When MgCuAl2 (space group Cmcm) is calculated with r²SCAN, the density is 3.63 g/cm³, the energy above competing phases is -27 meV/atom, the cohesive energy is 3.39 eV/atom and the states at Fermi level is 0.27 per eV per atom.
We ran r2SCAN+rVV10 on NaCd2In6 (space group P42/mnm) and found that its energy of formation is -0.04 eV per atom.
Experimentally, Mg3NF3 (Pm-3m) has a volume of 10.71 Å³/atom (diffraction). When Mg3NF3 (space group Pm-3m) is calculated with r²SCAN, the volume is 10.6 Å³ per atom.
We ran r²SCAN on Zr9C4O2(310) (space group C2/m) and found that its surface energy is 1.67 J/m².
We ran r²SCAN on Cr3Rh5 (space group Amm2) and found that its net moment is 0.22 μB per atom.
When SmCu4P2 (space group P42/mnm) is calculated with r²SCAN, the bulk modulus is 129 GPa.
We ran r²SCAN on Pd6Pt3Cu (space group P21/m) and found that its bulk modulus is 203 GPa.
When Ge3SiTe4 (space group Pmn21) is calculated with a search for surface states (r2SCAN+rVV10) (remark: may differ on a face or cut of like energy; a narrow gap among heavy atoms, without spin-orbit coupling), the theoretical reach of empty surface states into the gap is 0.00 eV, the theoretical reach of filled surface states into the gap is 0.00 eV and the theoretical part of the gap that surface states fill is 0.00 eV.
When FeIrO4(100) (space group I41md) is calculated with r²SCAN, the work function is 6.31 eV.
Measurements on NdTa3O9 (P21/m) find a volume of 12.79 Å³/atom (diffraction). We ran r²SCAN on NdTa3O9 (space group P21/m) and found that its volume is 12.9 Å³ per atom.
When the (010) surface of Ti3SiO (space group Cmcm) (slab: large) is calculated with RPBE, the adsorption energy of H by RPBE is -0.84 eV.
Experimentally, PdGa5 (I4/mcm) has a volume of 17.33 Å³/atom (diffraction). When PdGa5 (space group I4/mcm) is calculated with r²SCAN, the volume is 17.1 Å³ per atom.
We ran GGA-PBEsol on Ta4N5 (space group I4/m) and found that its theoretical band gap is 0.00 eV.
We ran derived from HSE06, and from the study of self-trapping (r2SCAN, with the carrier's self-interaction removed), with any spin-orbit correction on KNaTiO3 (space group C2/c) and found that its theoretical band gap, with any spin-orbit shift, less the depth of the self-trapped electron's level is 3.54 eV.
When the (011) surface of Ti5Nb3 (space group Pmm2) is calculated with the study of adsorption in HSE06 (starting from r2SCAN's structures) (remark: on one of two sides that nearly tie), the adsorption energy of H by HSE06 is -1.077 eV.
We ran r²SCAN on SrPdAl6(111) (space group P4/mmm) and found that its work function is 3.86 eV.
When the (331) surface of fluorite-type PtSn2 (space group Fm-3m) is calculated with DFT-LDA, the work function is 4.57 eV.
When Tl3YS3 (space group P21/m) is calculated with HSE, the energy of formation is -1.12 eV per atom.
Experiment gives Cr5B3 (I4/mcm) a work function of 2.74 eV (298 K). We ran r²SCAN on the (213) surface of Cr5B3 (space group I4/mcm) (no spin) and found that its work function is 4.71 eV.
When Ca2SnO4 (Pbam) is measured, the bulk modulus is 125 GPa (orthorhombic Pb2PtO4-type, 300 K, high-pressure synchrotron powder XRD). When dicalcium stannate (space group Pbam) is calculated with r2SCAN+rVV10, the bulk modulus is 136 GPa.
When AlVO3 (space group R-3) is calculated with HSE, the electronic permittivity is 4.17, the lowest optical vibration at Γ is 248 cm⁻¹ and the highest vibration at Γ, with the longitudinal shift is 821 cm⁻¹.
When NiTiTeO6 (space group P42nm) is calculated with r2SCAN+U, the net moment is 0.00 μB per atom.
When YSc3O6 (space group Ia-3) is calculated with the study of doping limits (r2SCAN, against HSE06's band edges), the p-type doping limit above the valence-band top is 0.72 eV and the n-type doping limit below the conduction-band bottom is -0.33 eV.
When S2O5F2 (space group P-421c) is calculated with a fit to the RPA's screening (on r2SCAN's bands), the inverse range of the screening is 1.42 Å⁻¹.